Computed values

AgIn2SbTe2 [I-4m2], start: r²SCAN; G₀W₀@r2SCAN; smallest direct energy gap from single-shot GW with r²SCAN orbitals and eigenvalues: 0.42 eV; energy difference between the lowest direct and fundamental quasiparticle gaps (G₀W₀, r²SCAN starting point): 0.00 eV
Sc4Al2O9 [P21/c], start: r²SCAN; G₀W₀@r2SCAN; smallest direct energy gap from single-shot GW with r²SCAN orbitals and eigenvalues: 7.28 eV; energy difference between the lowest direct and fundamental quasiparticle gaps (G₀W₀, r²SCAN starting point): 0.04 eV
MgZnTe2 [P-4m2], start: r²SCAN; G₀W₀@r2SCAN; smallest direct energy gap from single-shot GW with r²SCAN orbitals and eigenvalues: 3.10 eV; energy difference between the lowest direct and fundamental quasiparticle gaps (G₀W₀, r²SCAN starting point): 0.00 eV
TaNb2O7F [Cmmm], start: r²SCAN; G₀W₀@r2SCAN; smallest direct energy gap from single-shot GW with r²SCAN orbitals and eigenvalues: 4.11 eV; energy difference between the lowest direct and fundamental quasiparticle gaps (G₀W₀, r²SCAN starting point): 0.73 eV
Pb2Bi2Se5 [P-3m1], start: r²SCAN; G₀W₀@r2SCAN; smallest direct energy gap from single-shot GW with r²SCAN orbitals and eigenvalues: 0.77 eV; energy difference between the lowest direct and fundamental quasiparticle gaps (G₀W₀, r²SCAN starting point): 0.00 eV
Ba2CaPd3O6 [Fmmm]; G₀W₀@r2SCAN; smallest direct energy gap from single-shot GW with r²SCAN orbitals and eigenvalues: 3.14 eV; energy difference between the lowest direct and fundamental quasiparticle gaps (G₀W₀, r²SCAN starting point): 0.04 eV
CdAl4Sb4S [R3m], start: r²SCAN; G₀W₀@r2SCAN; smallest direct energy gap from single-shot GW with r²SCAN orbitals and eigenvalues: 1.56 eV; energy difference between the lowest direct and fundamental quasiparticle gaps (G₀W₀, r²SCAN starting point): 0.00 eV
open-framework Si (Si24) [Cmcm], start: r²SCAN; G₀W₀@r2SCAN; smallest direct energy gap from single-shot GW with r²SCAN orbitals and eigenvalues: 1.21 eV; energy difference between the lowest direct and fundamental quasiparticle gaps (G₀W₀, r²SCAN starting point): 0.05 eV; vs expt.: smallest direct gap 1.51 eV (single crystal, optical absorption)
ordered Ga0.5Al0.5Sb [R3m], start: r²SCAN; G₀W₀@r2SCAN; smallest direct energy gap from single-shot GW with r²SCAN orbitals and eigenvalues: 1.36 eV; energy difference between the lowest direct and fundamental quasiparticle gaps (G₀W₀, r²SCAN starting point): 0.00 eV
MgZn2Te3 [Cc], start: r²SCAN; G₀W₀@r2SCAN; smallest direct energy gap from single-shot GW with r²SCAN orbitals and eigenvalues: 2.93 eV; energy difference between the lowest direct and fundamental quasiparticle gaps (G₀W₀, r²SCAN starting point): 0.00 eV
Al7AsTe16O44 [P1], start: r²SCAN; G₀W₀@r2SCAN; smallest direct energy gap from single-shot GW with r²SCAN orbitals and eigenvalues: 4.58 eV; energy difference between the lowest direct and fundamental quasiparticle gaps (G₀W₀, r²SCAN starting point): 0.05 eV
CF4 [C2/c], start: r²SCAN; G₀W₀@r2SCAN; smallest direct energy gap from single-shot GW with r²SCAN orbitals and eigenvalues: 15.75 eV; energy difference between the lowest direct and fundamental quasiparticle gaps (G₀W₀, r²SCAN starting point): 0.09 eV